Computed values

Mg2N4SiSn in No. 82, biaxially strained by -4.5% in the (001) plane by GW (G₀W₀@r2SCAN) → calculated smallest direct gap 4.102 eV
MgTaRu2 in P4/mmm by PBEsol+SOC → density of states within about 0.2 eV of the Fermi level 0.582 states/eV per atom, mean Fermi velocity 4.427 10⁵ m/s, shear modulus (Hill average) 94.08 GPa, Young's modulus (Hill average) 240.9 GPa, elastic constant C11 362.8 GPa, elastic constant C12 137.0 GPa
VPd3 in Pm-3m, -1% biaxial strain in the (001) plane by r2SCAN-L → volume 14.7 Å³/atom [expt.: unstrained VPd3 (I4/mmm): volume 14.34 Å³/atom (diffraction)]
AgSbSe in No. 62, under uniaxial strain of +0.8% in the [001] direction by hybrid DFT (HSE06) → longest distance from Sb to its first shell of neighbours 2.887 Å
MgO8Sb2Sn in No. 12 by r2SCAN-L (remark: doubtful) → hole mass (harmonic mean over directions) 1.401 m_e
MnPt3Ni4 in P4/mmm, +1% biaxial strain in the (001) plane, other dimensions held by DFT-LDA (remark: not the ground state) → calculated band gap 0.00 eV
AuBr6Cs2H in No. 139, keeping the Cs2HAuI6 lattice by DFT (r2SCAN) (remark: doubtful) → hole mass (harmonic mean over directions) 2.744 m_e
Co2Mg4NiZn in No. 166 by DFT (r2SCAN) → density 4.660 g/cm³, mean distance to the nearest neighbour 2.649 Å, lattice constant a 4.399 Å, lattice constant c 21.64 Å, mean distance from the Mg site to its 14 nearest neighbours 2.878 Å
Mg2O3Sn in No. 10 by rSCAN → reflectance at 589 nm 21.44 %, refractive index at 589 nm 2.642, extinction coefficient at 589 nm 0.433, refractive index at 193 nm 1.944, extinction coefficient at 193 nm 1.012
Pt2Cu2Al in R-3m by r2SCAN+rVV10 → volume 13.6 Å³/atom
Au3Ca2Co in No. 12 by PBEsol+SOC → magnetic moment 0.00 μB/atom
Cu2GeMnS4 in No. 121, +2% biaxial (001) strain at constant perpendicular cell length by DFT (r2SCAN) → onset of strong absorption (10 per μm) 1.855 eV, reflectance at 589 nm 27.82 %, refractive index at 589 nm 3.091, extinction coefficient at 589 nm 0.626, refractive index at 193 nm 2.136, extinction coefficient at 193 nm 1.482
Fe4Pt3Co in C2/m by DFT (r2SCAN) → formation energy -0.26 eV/atom
CuRuZn2 in No. 131 by DFT (PBEsol) → density of states within about 0.4 eV of the Fermi level 0.601 states/eV per atom, spin polarisation near the Fermi level -7.78 %, largest spin moment on one atom 0.562 μB, energy relative to the Fm-3m order -4.005 meV/atom
Ca3SSe2 in No. 6 by PET-OMAD-S (machine-learned potential) (remark: without LO-TO splitting) → highest zone-center phonon 274 cm-1
C10H8N2S2 in No. 14, at a pressure of 3 GPa by HSE06+D3 → electron effective mass 1.10 m_e
VHfS2Se2 in P-3m1 by DFT (r2SCAN) → density of states within about 0.2 eV of the Fermi level 0.269 states/eV per atom, spin polarisation near the Fermi level 83.27 %, largest spin moment on one atom 1.372 μB
ScAuIn5 in P4/mmm, -3% uniaxial strain along [001] by WC → density of states within about 0.2 eV of the Fermi level 0.454 states/eV per atom
MoN in P63/mmc, -1.5% biaxial strain in the (11-20) plane by hybrid DFT (HSE06) → volume 9.6 Å³/atom [expt.: unstrained MoN (P63mc): volume 10.01 Å³/atom (diffraction)]
GeTaTi in No. 129 by DFT (r2SCAN) → reflectance at 589 nm 51.71 %, refractive index at 589 nm 3.602, extinction coefficient at 589 nm 2.943, refractive index at 193 nm 2.029, extinction coefficient at 193 nm 2.391
AgAu2CuSn2 in No. 71, under uniaxial strain of -1% in the [100] direction by AM05 (remark: doubtful: it relaxed to a cell whose proportions differ from the given one's by over 8%) → calculated band gap 0.00 eV
Fe2ReSi3 in No. 65, keeping the MnFe2Si3 lattice by MS-B86bl → magnetic moment 0.64 μB/atom
FeLa2O6Rh in No. 148 by hybrid DFT (HSE06) → magnetic moment 0.50 μB/atom
Rh7Al in Fm-3m by GFN1-xTB (tight binding) → shear modulus (Hill average) 104.3 GPa, Young's modulus (Hill average) 263.2 GPa, elastic constant C11 281.5 GPa, elastic constant C12 135.1 GPa, elastic constant C44 132.2 GPa, Poisson's ratio (Hill average) 0.262